First-principles data

Q: What does a Pourbaix diagram (r²SCAN, with tabulated energies of ions and oxides) give for Al₄AuPd [#141] (pH: 7)?
A: The Pourbaix decomposition energy at pH 7 and 1.23 V is 5.09 eV atom⁻¹, the atomic fraction lost to dissolution or gas evolution at pH 7 and 1.23 V (excluding O and H) is 0.0 % and the V(O-containing solid products)/V(parent) at pH 7, E = 1.23 V is 2.0.